DFT results

Within DFT-LDA, a neutral vacant C site (site 1 of 2) in SnC [P63mc] (32-atom simulation cell, Sn-rich chemical potentials) (remark: doubtful: it includes the strain energy of another functional's geometry) is found to have a formation enthalpy of 2.33 eV.
A sheet of ordered In0.5Ga0.5Se [P-3m1] (layer count 3) was studied in r²SCAN+D3(BJ) (remark: doubtful), where its conduction band minimum below the vacuum level equals 4.42 eV.
Pb2AlNbO6 [P4/mmm] was studied in SevenNet-l3i5 (machine-learned potential), where its volume per atom equals 12.7 Å^3/atom.
Within DFT (PBE), HfNF(001) surface [P-1] (10.6 Å thick) is found to have a computed direct band gap of 2.362 eV.
Within vdW-DF-cx, FeB2 [Pnma] (remark: doubtful: it includes the strain energy of another functional's geometry) is found to have a ΔHf of -0.37 eV/atom.
Within SevenNet-0+D3(BJ) (machine-learned potential), a neutral Sb-on-S antisite in Sb2SSeTe [R3m] (35-atom cell, from the pure elements) is found to have a formation enthalpy of 0.76 eV.
Ag2Se(100) surface [Cmcm] (9.2 Å thick) was studied in DFT (PBEsol), where its conduction band minimum below the vacuum level equals 4.19 eV.
Within PET-OMat-S (machine-learned potential), Ca2MgCdN2I2 [Cmm2] is found to have a volume per atom of 26.7 Å^3/atom.
Within DFT (PBEsol), Na2NiGaF7 [Imma] (remark: not the ground state) is found to have a highest Γ-point phonon frequency of the simulation cell of 571.7 cm⁻¹ and a maximum local spin moment of 1.638 μ_B.
Within PBEsol+D3, HgZn5Te6(010) surface [Cm] (13.0 Å thick) is found to have a conduction band minimum below the vacuum level of 3.69 eV.
A sheet of AlN was studied in DFT-LDA, where its IP equals 5.63 eV.
Within r2SCAN meta-GGA, Cd4SSeTe2(11-20) surface [R3m] (6.6 Å thick) is found to have a surface energy of 0.31 J/m².
Within SCAN, Os-site Ta in pyrite-type OsS2 (Ta doping level: 25%) is found to have a computed gap between the highest occupied and lowest unoccupied levels of 0.000 eV.
A sheet of TlGaSeTe [P-3m1] (1 layer) was studied in PBE+D3(BJ) (remark: doubtful), where its electron work function equals 4.74 eV.
ThPb(11-20) surface [R-3m] (3.5 Å thick) was studied in r²SCAN+SOC (remark: doubtful: it includes the strain energy of another functional's geometry), where its surface energy equals 0.94 J/m².
LaYNi2C4 [Pmm2] was studied in DFT (PBE), where its a-axis length equals 3.806 angstrom, its unit-cell parameter b equals 4.547 angstrom and its c-axis lattice parameter equals 6.088 angstrom.
A sheet of InGaSSe [P3m1] (layer count 3) was studied in PBE+D3(BJ), where its computed Eg equals 0.96 eV.
KCoMnAs2 [I-4m2] was studied in DFT (PBEsol), where its volume per atom equals 19.4 Å^3/atom.
BaAg2SnS4 [I222] was studied in DFT (PBE), where its a-axis length equals 6.864 angstrom, its unit-cell parameter b equals 7.336 angstrom, its c-axis lattice parameter equals 8.284 angstrom, its mass per unit volume equals 4.777 g/cm³, its average distance from each atom to its closest neighbor equals 2.556 angstrom and its minimum distance between any two atoms equals 2.434 angstrom. As measured, it has a = 6.885, b = 7.122, c = 8.136 Å (single crystal, single-crystal X-ray diffraction, on the paper's own axes) and a density of 5.003 g/cm³ (orthorhombic, single crystal, X-ray density).
Pb2Sn2SeS3 [Fmm2] was studied in DFT-LDA, where its mean separation ⟨d⟩ between selenium and its 6 closest neighbors equals 2.939 angstrom.
BiSb [R3m] was studied in DFT (PBEsol) (remark: doubtful: the gap is so narrow that the bands may be crossed or inverted), where its computed Eg equals 0.02 eV.
Within PBE0@PBE, Si2CN4(100) surface [Aea2] (11.1 Å thick) is found to have a computed Eg of 5.87 eV.
The (11-20) surface of Na3I2Br [P-6m2] (4.3 Å film) was studied in PBE+D3(BJ) (remark: doubtful: it includes the strain energy of another functional's geometry), where its surface energy equals 0.30 J/m².
A neutral vacant As site in Tl3AsSe3 [R3m] (28-atom cell, μi = μi(pure element)) was studied in MACE-MPA-0 (machine-learned potential) (remark: doubtful), where its formation enthalpy equals 1.13 eV.